DFT results

* Zn2AsBr in I-42d, #122: rev-vdW-DF2 formation energy per atom -0.5 eV atom⁻¹
* CdBe2STe2 in C222: DFT-PBEsol (remark: doubtful: the gap is so narrow that the bands may be crossed or inverted) calculated electronic band gap 0.0 eV
* chalcostibite CuSbS2: sX-LDA calculated lowest direct bandgap 1.476 eV; vs observed: smallest direct gap = 1.45 eV (powder, diffuse reflectance)
* Sc2GeTe in P6_3/mmc, #194: DFT-HSE06 volume 23 Å^3/atom
* Cu2ZnSiS4 in Pmn2_1, #31: r2SCAN+D3(BJ) formation energy per atom -0.7 eV atom⁻¹
* SrPtZn intermetallic in P6_3/mmc, #194, on the lattice of BaPtZn: SevenNet-l3i5 (machine-learned potential) (remark: without LO-TO splitting) ω_max(Γ) 144 cm^-1
* MgCu6In intermetallic in P-6m2, #187: DFT-HSE06 electronic DOS in a window of about ±0.2 eV centered on the Fermi energy 0.292 states/eV per atom
* CaPb2SnTe4 in P4/mmm, -1.2% biaxial strain in the (001) plane: DFT-r2SCAN (remark: doubtful) average ε_∞ 21.10, polarization-averaged long-wavelength refractive index 4.593
* cesium aluminum oxide (CsAlO2) in I-42d, #122, on the lattice of RbAlO2: DFT-HSE06 calculated lowest direct bandgap 6.795 eV
* ordered MgS0.2Se0.8 in Immm, #71, +3.6% uniaxial strain along [010]: DFT-r2SCAN longest Se bond length in the first coordination shell 2.806 Å, average Poisson strain -0.759 %
* ordered Sn0.25Ge0.5Si0.25Se2 in P-4, #81: DFT-PBEsol lowest zone-centre optic mode frequency (negative when imaginary) 32.84 cm^-1, average ε_∞ 7.823, lattice thermal conductivity (κ_xx + κ_yy + κ_zz)/3 at 300 K 0.836 W m-1 K-1, 300 K lattice thermal conductivity (LTC) transverse to the c axis 0.820 W m-1 K-1, κ_L along the c axis at 300 K 0.868 W m-1 K-1, average lattice thermal conductivity of the isotopically pure crystal at 300 K 0.843 W m-1 K-1
* Cu4BeS4Te in R3m, #160: DFT-PBEsol lowest zone-centre optic mode frequency (negative when imaginary) 40.06 cm^-1
* ordered Al0.25Ga0.75P0.25As0.5Sb0.25 in P1, #1: DFT-r2SCAN direction-averaged hole mass m_h (harmonic mean) 0.172 m0, largest normal-mode wavenumber at the simulation cell's Brillouin-zone center 398.4 cm^-1, energy of mixing ΔE_mix (reference states: Ga4PAs2Sb and Al4PAs2Sb, both in space group I-4) 2.891 meV atom⁻¹
* indium oxide (InO) in I4/mmm, #139: DFT-r2SCAN volume 18 Å^3/atom
* Sr2Au2ZnSi5 in Amm2: DFT-PBEsol (remark: doubtful) energy of mixing ΔE_mix (reference states: SrAuZn3 and SrAuSi3, both in space group I4mm) 22.86 meV atom⁻¹
* ordered LiSe0.75S0.25 in P3m1, #156: rev-vdW-DF2 formation energy per atom -0.9 eV atom⁻¹
* Al2InP2As in I-4m2, #119, -4.5% biaxial strain in the (110) plane: GFN1-xTB (tight binding) E_strain 28.20 meV atom⁻¹, mean biaxial stress (tension positive) -4.641 GPa
* Zr2MoAg intermetallic in P4/mmm, #123: SevenNet-l3i5 (machine-learned potential) (remark: doubtful: it relaxed to a cell whose proportions differ from the given one's by over 8%) formation energy per atom -0.1 eV atom⁻¹
* Zn3Al in I4/mmm: PET-OMAD-S (machine-learned potential) (remark: without LO-TO splitting) ω_max(Γ) 246 cm^-1
* zinc-blende ZnS in F-43m: GW (G0W0 from r2SCAN) calculated electronic band gap 3.6 eV; vs observed: band gap = 3.54 eV (β, 300 K)
* cesium lanthanum indium iodide (CsLaIn2I6) in R3, #146: rev-vdW-DF2 calculated electronic band gap 1.9 eV
* AlBN2 in P3m1, #156: DFT-PBEsol lowest zone-centre optic mode frequency (negative when imaginary) 301.7 cm^-1, lattice thermal conductivity (κ_xx + κ_yy + κ_zz)/3 at 300 K 31.96 W m-1 K-1, 300 K lattice thermal conductivity (LTC) transverse to the c axis 26.68 W m-1 K-1, κ_L along the c axis at 300 K 42.52 W m-1 K-1, average lattice thermal conductivity of the isotopically pure crystal at 300 K 32.24 W m-1 K-1
* magnesium calcium iodide (Mg2CaI6) in C2/m, #12: rVV10 (remark: without LO-TO splitting) ω_max(Γ) 232 cm^-1
* Ca4Zn in I4/m, on the lattice of Sr4Zn: HSEsol electronic DOS in a window of about ±0.2 eV centered on the Fermi energy 0.925 states/eV per atom